Ir3 O8 W1 (Immm, No. 71) | DFT-HSE06 | D(E) averaged from about 0.4 eV below to about 0.4 eV above E<sub>F</sub> 0.102 states/eV per atom | spin polarization near E<sub>F</sub> -22.08 % | maximum atom-resolved spin moment 0.330 μB
Bi2 O2 Se1 (I4/mmm, No. 139), -0.5% [100] uniaxial strain | DFT-r2SCAN | min. optical phonon freq. at Γ (imag. as negative) 17.59 cm^-1 | average κ<sub>L</sub> at 300 K 1.671 W/m·K | κ<sub>ph</sub>(300 K) perpendicular to the c axis 1.999 W/m·K | lattice thermal conductivity parallel to c (300 K) 1.017 W/m·K | orientation-averaged phonon thermal conductivity at 300 K for isotopically pure material 1.676 W/m·K [experiment: unstrained Bi2 O2 Se1 (I4/mmm): thermal conductivity = 1 W/(m K) (polycrystal, 295 K, measured total); unstrained Bi2 O2 Se1 (I4/mmm): thermal conductivity = 1.74 W/(m K) (single crystal, in the basal plane, 300 K, frequency-domain thermoreflectance), thermal conductivity = 0.92 W/(m K) (single crystal, along c, 300 K, frequency-domain thermoreflectance)]
LiAuMoSe4 (I-4) | DFT-PBEsol (remark: without LO-TO splitting) | highest optical phonon frequency at Γ 328 cm^-1
O4 Os1 (I-42m, No. 121), at p = 2 GPa | r2SCAN+rVV10+SOC | average volume per atom 13.7 Å^3/atom [experiment: O4 Os1 (C2) at ambient pressure: volume = 16.43 Å³/atom (diffraction)]
Cd4 S1 Se1 Te2 (P-42m, No. 111), shear strain of +4.5% between the [001] and [100] directions | DFT-r2SCAN | elastic strain energy 3.963 meV/atom | shear stress τ 0.913 GPa
Bi2 Cu1 O6 Ru1 (R3, No. 146), at p = 4 GPa | HISS (remark: not the ground state; doubtful) | computed band gap E<sub>g</sub> 1.54 eV
Hg2 Pb4 S3 Se3 (C2/m, No. 12) | DFT-HSE06 | average volume per atom 26.1 Å^3/atom
In1 Rh1 Zn2 (I-4m2, No. 119) | HISS | average volume per atom 15.3 Å^3/atom
Ba2 Co1 Ga1 (R3m, No. 160), +1% [11-20] uniaxial strain | DFT-r2SCAN (remark: doubtful) | avg. Fermi velocity v<sub>F</sub> 1.937 10⁵ m/s
Ag2 Al2 S3 Se1 (C2, No. 5) | DFT-HSE06 | min. optical phonon freq. at Γ (imag. as negative) 36.92 cm^-1
Ag2 Cd1 Ge1 Se2 Te2 (C2, No. 5), uniaxial ε_[010] = +1%, ε<sub>⊥</sub> = 0 | PET-MAD-S 1.6 (machine-learned potential) (remark: without LO-TO splitting) | highest optical phonon frequency at Γ 242 cm^-1
Zn2GeSiAs4 (I-42m) | DFT-PBEsol | bulk modulus K 71 GPa